Ti8CN7 in Fm-3m, N migration by the vacancy mechanism, path: the easiest by r2SCAN on a learned potential's paths -> migration barrier 4.27 eV
LaPd4In2 in I4/mmm, (101) facet, outermost layer 2 Pd, subsurface In by r2SCAN -> mean in-plane tensile surface stress 0.9 N/m
Sr2Ga2S5 in Pbca, (010) facet, outermost layer S, subsurface S and 2 Sr, from the bulk band edges by r2SCAN -> EA 2.1 eV
C10H8Br4CdN2 in P2_1/c, (010) facet, outermost layer H, subsurface Br, C (out of CN), half a plane of C, H, half a plane of C, half a plane of C, H, half a plane of C, N (out of CN), H and Br by r2SCAN+rVV10 -> specific surface energy 0.2 J/m^2
Ba3(CO3)Cl4 in Pnma, (010) surface, ending in Cl over Ba and O, from the bulk band edges by HSE06 -> EA 0.1 eV
VMoO5 in P4/n by r2SCAN+U+rVV10 -> V/N 13 Å³ per atom [experimental value: volume 13.30 Å³/atom (diffraction)]
Ba5Au2In in I4/mcm, (001) facet, outermost layer In, subsurface 2 Ba and, on the other side, outermost layer 2 Ba, subsurface BaAu2 by r2SCAN -> avg. surface energy γ_s 0.47 J/m^2, mean tensile surface stress averaged over in-plane directions -0.1 N/m
CuGaSeS in I2_12_12_1, Si replacing Ga by DD-RSH-CAM -> (+/0) charge transition level above the VBM 2.28 eV, (+/0) charge transition level below the CBM 0.02 eV
MgMoTeO6 in P2_12_12, Li replacing Mg, at the chemical potential limit most favorable to the defect by r2SCAN+rVV10 with HSE06 band edges (remark: further charges may be stable) -> formation energy (charge -1, Fermi level at VBM) 2.56 eV
Zr4O in R-3, (01-12) facet, outermost layer 2 Zr, subsurface 2 Zr and 2 O by r2SCAN -> work function 3.1 eV
Ca4Nb2O9 in P2_1/c, H in an interstitial position, at the chemical potential limit most favorable to the defect by r2SCAN with HSE06 band edges (remark: further charges may be stable) -> formation energy with the Fermi level at midgap 0.37 eV
BiRhSe in P2_13, Bi vacancy by r2SCAN with HSE06 band edges -> unpaired electron number in the q = +2 state 1, unpaired electron number in the q = +1 state 0.00, unpaired electron number in the q = 0 state 1
wurtzite ZnS in P6_3mc, Zn-on-S antisite, at the chemical potential limit most favorable to the defect by r2SCAN with HSE06 band edges -> formation energy with the Fermi level at midgap 3.00 eV
NiInGaF6 in P312, (11-20) facet, outermost layer F, subsurface F by r2SCAN+U -> computed E_g(surface) 2.17 eV
NaCaAsO4 in Pnma, (100) facet, outermost layer Ca, subsurface 2 O, from the bulk band edges by HSE06 -> EA 0.4 eV
Rb2SrCr2O8 in R-3m, (01-12) facet, outermost layer O, subsurface Rb by r2SCAN -> specific surface energy 0.4 J/m^2
C14H6K2O18Tb2 in P-1, (001) surface, ending in O over O and C, from the bulk band edges by HSE06 (remark: 4f levels left out) -> EA 3.4 eV
YScO3 in R-3, (10-11) facet, outermost layer O, subsurface Sc by r2SCAN -> surface relaxation Δz of the outer O atoms (relative to the slab center, outward positive) -0.82 angstrom
Cu2InAlS4 in I-42m, F on S's site, in the growth that favours it most by r2SCAN with HSE06 band edges -> formation energy with the Fermi level at midgap 1.67 eV
bixbyite In2O3 in Ia-3, Fe on In's site, site 8a at 0 0 0 by r2SCAN with HSE06 band edges -> (2+/+) charge transition level above the VBM 1.04 eV, (2+/+) charge transition level below the CBM 1.55 eV, (+/0) charge transition level above the VBM 1.30 eV, (+/0) charge transition level below the CBM 1.30 eV
Ca9CdO10 in C2/m, self-trapped electron by r2SCAN -> trapping energy 0.52 eV, trap level below the conduction band edge 1.74 eV, lattice deformation energy 1.22 eV
Sr2ScTaO6 in P21/c, V on Sc's site, in the growth that favours it most by r2SCAN with HSE06 band edges -> formation energy (charge +2, Fermi level at VBM) -5.04 eV, formation energy (charge +1, Fermi level at VBM) -2.73 eV, formation energy (charge 0, Fermi level at VBM) 0.17 eV, formation energy (charge -1, Fermi level at VBM) 3.98 eV
CsErCdTe3 in Cmcm, Er vacancy, at the chemical potential limit most favorable to the defect by r2SCAN+rVV10 with HSE06 band edges (remark: further charges may be stable) -> formation energy (charge +1, Fermi level at VBM) 1.37 eV, formation energy (charge -1, Fermi level at VBM) 2.37 eV, formation energy (charge -2, Fermi level at VBM) 3.03 eV, formation energy (charge -3, Fermi level at VBM) 4.14 eV
InGaZnO4 in P2/m, N replacing O, ordered alloy by r2SCAN (remark: N_O(+5) may not be converged; N_O(+4) may not be converged) -> (5+/4+) charge transition level above the VBM -0.74 eV
MgSiO3 in Pbca, Mg-on-Si antisite, Wyckoff 8c, x = 0.2, y = 0.03, z = 0.84, in the chemical potential limit that most favors the defect by r2SCAN with HSE06 band edges -> formation energy (charge +1, Fermi level at VBM) 3.04 eV, formation energy (charge -1, Fermi level at VBM) 5.86 eV, formation energy (charge -2, Fermi level at VBM) 8.86 eV
GaNbO4 in C2/m, Cl replacing O, on the 4i (0.14, 0, 0.02) site by r2SCAN with HSE06 band edges (remark: further charges may be stable) -> ZPL energy for hole capture by the 0 charge state 4.01 eV, lattice reorganization energy λ (h⁺ capture, initial q = 0) 0.69 eV, mean phonon energy of the q → q + 1 hole-capture transition with q = 0 91 meV, classical barrier for nonradiative hole capture in charge state 0 3.95 eV, photoluminescence peak energy for radiative recombination of a valence-band hole with the defect in charge state 0 3.31 eV, 300 K emission peak width (FWHM) for capture of a VBM hole by the 0 charge state 0.61 eV
alpha-Li5AlO4, Ho replacing Li, Wyckoff 8c, x = 0.17, y = 0.62, z = 0.61, in the chemical potential limit that most favors the defect by r2SCAN with HSE06 band edges (remark: further charges may be stable) -> formation energy (charge +2, Fermi level at VBM) -6.00 eV, formation energy (charge +1, Fermi level at VBM) -0.97 eV, formation energy (charge 0, Fermi level at VBM) 4.79 eV
delafossite PdCrO2, (10-11) facet, outermost layer half a plane of Pd, subsurface O by r2SCAN -> work function 5.4 eV
hexagonal HfB2, dilute solid solution of silicon by r2SCAN (remark: it replaces B) -> solution energy E_sol at solute saturation 2.07 eV, ΔV 8.7 Å³ per solute atom
Ba9La2S12 in C2/m, (110) facet, outermost layer S, subsurface Ba, S, Ba, S and Ba, from the bulk band edges by r2SCAN+rVV10 -> ionization potential 4.9 eV
ordered Mg0.5Zn0.5S in P3m1, (11-20) facet, outermost layer MgZnS2, subsurface MgZnS2, from the bulk band edges by HSE06 -> ionization potential 6.9 eV
ordered Ga0.25Al1.75O3 in R-3, interstitial Ga by r2SCAN with HSE06 band edges -> 300 K emission peak width (FWHM) for capture of a VBM hole by the -1 charge state 0.71 eV